triclinic C11H17NS3 in P1, no. 1
functional: HISS
calculated bandgap: 4.71 eV

cubic Li3Tl in Fm-3m, no. 225
functional: TM
calculated bandgap: 0.00 eV

rhombohedral SrNi4O8 in R-3m, no. 166
functional: PBEsol+DMFT
calculated bandgap: 0.69 eV

monoclinic C10F4N4S4 in P2_1/c, no. 14, lattice parameters set to C10H4N4S4 values
functional: HSE03
calculated bandgap: 1.90 eV

weberite-type Gd3NbO7 in C222_1, no. 20, under 5 GPa pressure
functional: r2SCAN
calculated bandgap: 3.00 eV

trigonal Al4NP2Sb in P3m1, no. 156
functional: mBEEF
calculated bandgap: 0.00 eV

Cu2Sb-type MnAlGe in P4/nmm, no. 129, (001) plane strained biaxially by -2.25%
functional: r2SCAN
calculated bandgap: 0.00 eV
experiment: unstrained MnAlGe (P4/nmm): band gap 0 eV (metallic, no gap)

hexagonal ScRhGe in P-62m, no. 189, uniaxial [11-20] strain of -0.8%
functional: HSE06
calculated bandgap: 0.00 eV

tetragonal NpCo2Ge2 in I4/mmm, no. 139
functional: HSE06
calculated bandgap: 0.00 eV

tetragonal YbZnSbF in P4/nmm, no. 129
functional: HSE06
remark: 4f levels left out
calculated bandgap: 1.03 eV

rhombohedral ZrMnZn3Hg in R3m, no. 160, uniaxial [0001] strain of +1.6%
functional: HSE06
calculated bandgap: 0.00 eV

orthorhombic Zr3AlN in Cmcm, no. 63, uniaxial [010] strain of +3%
functional: LDA
calculated bandgap: 0.00 eV